Simulation summary

| formula | symmetry | system | functional | remark | highest-frequency Γ mode without LO–TO splitting [1/cm] | experiment |
|---|---|---|---|---|---|---|
| In2Ga2BAs5 | I-4m2 | +4.5% uniaxial strain along [110] | GAM | without LO-TO splitting | 494 | - |
| AgBiOSe | P4/nmm | +3% biaxial strain in the (110) plane | SevenNet-l3i5+D3(BJ) (machine-learned potential) | without LO-TO splitting | 441 | - |
| WO2Cl2 | Pmc21 | -1% biaxial strain in the (100) plane | rVV10 | without LO-TO splitting | 967 | - |
| tetragonal Mo₂RuIr₅Al₄ | I4/mmm, tetragonal | uniaxially strained by -0.8% along [100] | PET-MAD-S 1.6 (machine-learned potential) | without LO-TO splitting | 397 | - |
| cubic ordered Mg₀.₅Zn₀.₅Sc | Fm3̄m, cubic | - | DFT-HSE06 | without LO-TO splitting | 278 | - |
| theta-Al2O3 | C2/m | -1% biaxial strain in the (001) plane | DFT-PBEsol | without LO-TO splitting | 819 | unstrained Al2O3 (corundum, R-3c): highest zone-centre phonon 751 cm⁻¹ (ceramic, Raman backscattering) |
| TiPtNi2 | P4/mmm | - | DFT-HSE06 | without LO-TO splitting | 241 | - |
| cubic Cu₂Ge | Fm3̄m, cubic | - | DFT-PBEsol | without LO-TO splitting | 230 | - |